TaMoCo6 (space group P4/mmm), neutral V_Mo, 32 atoms per supercell, pure elements as reference by r2SCAN+rVV10 (remark: doubtful: it includes the strain energy of another functional's geometry) → formation energy E_f 2.57 eV
Ba2Pd7Hg3O14 (space group C2/m) by SevenNet-l3i5 (machine-learned potential) → formation energy -0.82 eV per atom
iron monosulfide (space group Pnma), (001) surface, slab thickness = 8.4 Å by optB86b-vdW (remark: doubtful) → DOS within ~0.2 eV of E_F 1.021 states/eV per atom
TaMoSe4 (space group Cm), sheet, 1L by DFT (LDA) (remark: doubtful: it includes the strain energy of another functional's geometry) → formation energy -0.71 eV per atom
gray As (space group R-3m) by r2SCAN+D3(BJ) → V/N 21.6 Å^3/atom [measured: volume = 21.30 Å³/atom (4 K, diffraction)]
ordered In0.5Ga0.5N (space group P3m1), neutral V_Ga (site 3 of 3), 36 atoms per supercell by hybrid DFT (HSE06) → computed max. energy gap near E_F 0.347 eV, computed E_gap (HOMO-LUMO) 0.347 eV, net μ_spin per cell 3 μ_B, largest atomic spin magnetic moment 0.531 μ_B [measured: In0.5Ga0.5N (alloy, wurtzite, P63mc): band gap = 1.75 eV (film, 295 K, optical absorption)]
ordered Ge1.5Si1.5N4 (space group P-6), neutral V_N (next to 3 Ge), 28 atoms per supercell, pure elements as reference by PW91 (remark: doubtful: it includes the strain energy of another functional's geometry) → formation energy E_f 2.60 eV
Sr2ZrSnO6 (space group I4/m), neutral V_Sr, 30 atoms per supercell by optB88-vdW (remark: doubtful: the moment doesn't fit the electron count, so bands are partly filled on this k-mesh) → net μ_spin per cell 1.666 μ_B, largest atomic spin magnetic moment 0.137 μ_B
niobium(IV) sulfide (space group P63/mmc) by DFT (LDA) → DOS within ~0.2 eV of E_F 0.852 states/eV per atom
cubic perovskite barium metastannate by rigid-ion Morse (force field) → V/N 14.0 Å^3/atom [measured: volume = 13.87 Å³/atom (diffraction)]
PbBi2TiO6 (space group R3), neutral Li_i, 30 atoms per supercell by rSCAN → net μ_spin per cell 1 μ_B, largest atomic spin magnetic moment 0.179 μ_B
Sn2SiGe3 (space group Cm), (010) surface, H-terminated 6.4 Å slab by hybrid DFT (HSE06) → IP 5.13 eV
MgZn5O6 (space group P31m) by optB88-vdW → alloy formation enthalpy from the P63mc parent compounds ZnO and MgO -11.93 meV/atom
TaSiC2 (space group R3m), (11-20) surface, slab thickness = 9.6 Å by DFT-PBE (remark: doubtful: it includes the strain energy of another functional's geometry) → surface energy per unit area 1.85 J/m^2
W2MoNbS8 (space group P-6m2) by DFT-PBE → DOS within ~0.4 eV of E_F 0.188 states/eV per atom
calcium dichloride (space group Fm-3m), (111) surface, slab thickness = 3.8 Å by PW91 → electron affinity χ 2.50 eV
Pd (space group Fm-3m), Ru substituting for Pd, 1 in 27 by optB86b-vdW → DOS within ~0.4 eV of E_F 1.594 states/eV per atom
4H-niobium(IV) selenide, sheet, 2 monolayers by DFT (LDA) → DOS within ~0.2 eV of E_F 0.862 states/eV per atom
FeCo2 (space group P-3m1), (0001) surface, slab thickness = 12.1 Å by PBE+D2 → electron work function 5.06 eV
HfPdSi (space group Pnma), (001) surface, slab thickness = 7.5 Å by PET-MAD-S 1.6 (machine-learned potential) → surface energy per unit area 2.54 J/m^2
ordered InP0.5Sb0.5 (space group R3m), neutral Sb_P, 28 atoms per supercell, pure elements as reference by SCAN (remark: doubtful: it includes the strain energy of another functional's geometry) → formation energy E_f 0.14 eV
ordered WGe0.5Si1.5 (space group Amm2), (010) surface, slab thickness = 6.9 Å by PET-OMAD-S (machine-learned potential) → surface energy per unit area 2.12 J/m^2
RuCoNi2Ge4 (space group Pm), neutral V_Co (site 2 of 2), 32 atoms per supercell, pure elements as reference by DFT-PBEsol → formation energy E_f 1.12 eV
Fe2GaN (space group P21), (100) surface, slab thickness = 4.1 Å by PET-OMat-S (machine-learned potential) → surface energy per unit area 1.01 J/m^2
Cd2Al3CrS8 (space group R-3m) by DFT-PBE → magnetic moment 0.21 μB per atom
HfVN2 (space group P-6m2), (11-20) surface, 3.6 Å film by PET-OMat-S (machine-learned potential) → surface energy per unit area 1.42 J/m^2
ordered Hf0.4Zr0.2Ti0.4S2 (space group C2), sheet, 1L by PBE+D3(BJ) (remark: doubtful) → average electron effective mass 0.51 m0
Ge2Bi2Se5 (space group P-3m1), sheet, 2 monolayers by r2SCAN+rVV10 → average nearest-neighbor distance ⟨d_NN⟩ 2.826 Å, thickness excluding van der Waals radii 29.83 Å, average interlayer spacing 16.34 Å
zinc-blende Si0.5Ge0.5, neutral V_Ge, 32-atom supercell, Ge-rich conditions by WC (remark: doubtful: it includes the strain energy of another functional's geometry) → formation energy E_f 3.60 eV
Al3N2P (space group Imm2), neutral V_N, 30 atoms per supercell by DFT-PBE (remark: doubtful) → net μ_spin per cell 0.973 μ_B
ordered In0.5Ga0.5P (space group Cm) by GFN1-xTB (tight binding) → V/N 24.1 Å^3/atom
chromium(III) oxide chloride, sheet by DFT (LDA) → computed max. energy gap near E_F 0.504 eV, computed E_gap (HOMO-LUMO) 0.504 eV